DFT results

Compound; Symmetry; Case; lab value; Method; Remark; Result
CuAgC₄N₆; Amm2; -; -; r²SCAN; -; cell volume per atom 13.8 Å³/atom
AlB4N5; I-4m2; -0.5% biaxial strain in the (100) plane; -; r²SCAN; -; cell volume per atom 6.7 Å³/atom
Co₅PdAl₆; Cmmm; -; -; PBEsol+DMFT; -; computed bandgap energy 0.00 eV
VNi; Pm-3m; -; -; SevenNet-0 (machine-learned potential); -; E_form -0.04 eV per atom
FeCu₃; I4/mmm; -; -; GGA-PBEsol; without LO-TO splitting; highest-frequency Γ mode without LO–TO splitting 276 cm⁻¹
Ir₆LiAl₅; Cmmm; +1% uniaxial deformation along [001]; -; MS-PBEl; -; DOS within ~0.4 eV of EF 0.205 states/eV per atom
USb; P63/mmc; started as NiAs type; USb (Fm-3m): volume 29.45 Å³/atom (diffraction); MS0; -; cell volume per atom 27.9 Å³/atom
ordered FeAl₁.₅Ga₀.₅; C2; in the Ru₂Al₃Ga lattice; -; GGA-PBEsol; doubtful: the gap is so narrow that the bands may be crossed or inverted; computed Eg (direct) 0.553 eV
indium bismuthide (InBi); P4/mmm; P = 4 GPa; -; HSE; doubtful; mean carrier speed at the Fermi energy 10.44 10⁵ m/s
magnesium metagermanate (MgGeO₃); Pbca; biaxially strained by -2.25% in the (001) plane, cell otherwise fixed; -; rigid-ion Morse (force field); -; frequency of the lowest Γ-point optical mode (negative values denote imaginary frequencies) 48.08 cm⁻¹
Sn₂BAs; Cmcm; -; -; PET-OMAD-S (machine-learned potential); -; bulk modulus B 65 GPa
Ti3GeO; Pm-3m; -; -; HSE; doubtful; cell volume per atom 13.8 Å³/atom
Ir₃RhCo₆; P3m1; -; -; mTASK; -; "DOS within ~0.2 eV of EF 0.786 states/eV per atom; spin polarization P close to the Fermi level -31.65 %; highest spin moment of any atom 2.157 μB"
orthorhombic AgCNS; Pnnm; -; volume 20.16 Å³/atom (diffraction); MACE-MPA-0 (machine-learned potential); -; cell volume per atom 21.7 Å³/atom
VMoNi₈; P4/m; -; -; AM05; -; DOS within ~0.2 eV of EF 1.185 states/eV per atom
Pt₃AgGa₂; P4/mmm; -; -; r²SCAN; -; "ρ 15.13 g/cm^3; average distance from each atom to its closest neighbor 2.659 Å; a 2.871 Å; c lattice constant 11.08 Å; average Ga-site bond length (12 nearest neighbors) 2.732 Å"